Crystal & Space group & System & Theory & Remark & Highest zone-center phonon [cm-1] & measured \\
\hline
W$_{3}$NbCN$_{3}$ & P3m1, No. 156 & - & PET-MAD-S 1.6 (machine-learned potential) & without LO-TO splitting & 651 & - \\
Ca$_{2}$NF (calcium nitride fluoride) & P$\bar{3}$m1, No. 164 & - & PBEsol & without LO-TO splitting & 520 & - \\
trigonal tellurium & - & +2% uniaxial deformation along [11$\bar{2}$0] & MACE-MPA-0+D3(BJ) (machine-learned potential) & doubtful: it relaxed to a cell whose proportions differ from the given one's by over 8%; without LO-TO splitting & 97 & unstrained Te (P3221): highest zone-centre phonon = 141 cm⁻¹ (Raman at room temperature) \\
C & Fd-3m & +4.5% uniaxial strain along [001], other dimensions held & PBE & without LO-TO splitting & 1244 & unstrained C (diamond, Fd-3m): highest zone-centre phonon = 1332 cm⁻¹ (single crystal, Raman) \\
rock-salt silver(I) chloride & - & - & PBE & without LO-TO splitting & 93 & highest zone-centre phonon = 119 cm⁻¹ (25 K, far-infrared reflection) \\